Simulation summary

PET-OMAD-S (machine-learned potential) run on ZrGeW2Si2 in Amm2 finished: volume = 15.4 Å³ per atom
DD-r2SCANH run on sodium lanthanum zirconium oxide (NaLaZr2O6) in R3, in the NaLaTi2O6 lattice finished: computed band gap = 6.53 eV
r2SCAN run on CoIrGe2 in P21, -0.8% uniaxial strain along [001] finished: longest distance from Co to its first shell of neighbours = 2.958 Å, mean transverse strain = 0.373 %
PBEsol run on Be2SnGeAs4 in I-4 finished: hole mass (harmonic mean over directions) = 0.159 m_e
r2SCAN run on NaICl2 in P63/mmc finished: formation energy = -1.18 eV per atom
HSE12 run on MnPd8 in I4/mmm, -1.5% biaxial strain in the (110) plane finished: computed band gap = 0.00 eV
PET-OMAD-S+D3(BJ) (machine-learned potential) run on C13H10N4Te5 in C2, +0.75% biaxial strain in the (010) plane (remark: doubtful: it relaxed to a cell whose proportions differ from the given one's by over 8%) finished: energy relative to the unstrained cell = 0.164 meV/atom, mean in-plane stress, positive in tension = 0.241 GPa
r2SCANh run on titanium(IV) oxide in P63/mmc finished: computed smallest direct gap = 4.635 eV; vs measured: TiO2 (anatase, I41/amd): smallest direct gap = 3.5 eV
PBEsol+D3(BJ) run on tetragonal copper cadmium germanium selenide, (100) biaxial strain, ε = -1.5% finished: energy relative to the unstrained cell = 1.492 meV/atom, mean in-plane stress, positive in tension = -0.824 GPa
PET-OMAD-S (machine-learned potential) run on intermetallic Ta6CrOsRu4 in Immm, at 1.5 gigapascals finished: volume = 15.2 Å³ per atom
r2SCANh run on K2SrZn2Se3S in P1 finished: computed band gap = 2.65 eV
optB88-vdW run on niobium palladium silicide (NbPdSi) in Pnma, (010) biaxial strain, ε = +2.4% finished: computed band gap = 0.00 eV
LDA run on C4H6N2Se3 in P21/c (remark: doubtful: it includes the strain energy of another functional's geometry) finished: formation energy = 0.07 eV per atom
HSE06 run on rubidium potassium copper hydride (RbKCu2H4) in F-43m finished: computed band gap = 3.51 eV
r2SCAN+D3(BJ) run on carbon bisulfide in Pnma (remark: without LO-TO splitting) finished: highest zone-center phonon = 1567 cm⁻¹; vs measured: CS2 (Cmce): highest zone-centre phonon = 1530 cm⁻¹ (ATR infrared)
PET-MAD-S 1.6 (machine-learned potential) run on PbHgSeTe in P3m1 finished: formation energy = -0.28 eV per atom
LDA run on ordered Hf0.5Ti2.5Sn2 in P4/m, +1.5% equibiaxial strain in (001), other strain components zero finished: computed band gap = 0.00 eV
PET-OMat-S (machine-learned potential) run on Mn2FeNi2CoAl2 in P-4m2 finished: lowest optical phonon at the zone centre (negative if imaginary) = 134.3 cm⁻¹
PBEsol run on potassium aluminum telluride (KAlTe2) in P42/m, (001) biaxial strain, ε = -1.5% finished: computed band gap = 1.73 eV
r2SCAN+D3(BJ) run on TiSn2S3Se3 in R3 (remark: doubtful: the gap is so narrow that the bands may be inverted) finished: hole mass (harmonic mean over directions) = 0.461 m_e
PET-MAD-S 1.6 (machine-learned potential) run on Sr2PtCd in R3m finished: lowest optical phonon at the zone centre (negative if imaginary) = 64.64 cm⁻¹
PBEsol run on intermetallic BaPb3 in R-3m, +0.75% uniaxial deformation along [0001] finished: computed band gap = 0.00 eV; vs measured: unstrained BaPb3 (R-3m): band gap = 0 eV (a metal, no gap)
PBEsol run on intermetallic Ti6PdSn in P-3 finished: volume = 16.4 Å³ per atom
r2SCAN run on GaAl3N2P2 in P3m1, (11-20) biaxial strain, ε = -0.75% finished: strain normal to the (11-20) plane = 0.582 %